Compound & Space group & Case & Method & Volume [Å³ per atom] & lab value \\
\hline
GaFeLu$_{2}$C & No. 123 & - & vdW-DF2 & 18.0 & - \\
CrCo2 & Cmcm & +1% biaxial strain in the (001) plane & MEAM (force field) & 11.3 & - \\
ZrAg$_{2}$Rb$_{2}$Se$_{4}$ & No. 21 & - & DFT-PBEsol & 28.9 & - \\
TiV$_{2}$Si$_{2}$C$_{5}$ & No. 156 & +0.5% (0001) biaxial strain & DFT-r2SCAN & 11.4 & - \\
BaZnO2 & P3121 & - & DFT-HSE06 & 16.9 & volume = 17.00 Å³/atom (diffraction) \\
Si$_{5}$C$_{2}$Sn$_{3}$ & No. 8 & uniaxial strain ∥ [010]: +1% & DFT-r2SCAN & 18.8 & - \\
BaCuZnAl & R3m & - & SevenNet-0 (machine-learned potential) & 24.4 & - \\
tetragonal GaAgS$_{2}$ & - & -1.6% (100) biaxial strain & DFT-PBEsol & 20.7 & unstrained GaAgS2 (I-42d): volume = 21.30 Å³/atom (diffraction) \\
SnHf$_{3}$ & No. 223 & - & DFT-r2SCAN & 21.6 & - \\
Pd$_{3}$MoSi$_{5}$ & No. 156 & - & DFT-r2SCAN & 16.2 & - \\
Sn$_{3}$TiO$_{8}$ & No. 71 & +2% (001) biaxial strain & rigid-ion Morse (force field) & 12.0 & - \\
Sn6SiO8 & F-43m & - & DFT-r2SCAN & 18.5 & Sn6SiO8 (P63mc): volume = 18.77 Å³/atom (diffraction) \\
HgCd3TeSe3 & R3m & - & DFT (LDA) & 28.5 & - \\
Co2PdSi2 & P4/mbm & - & DFT-PBEsol & 11.5 & - \\
C$_{10}$H$_{8}$N$_{2}$O$_{2}$ & No. 14 & - & rVV10 & 9.7 & - \\
Ni$_{2}$SiO$_{4}$ & No. 227 & - & DFT-r2SCAN & 9.3 & volume = 9.30 Å³/atom (293 K, diffraction) \\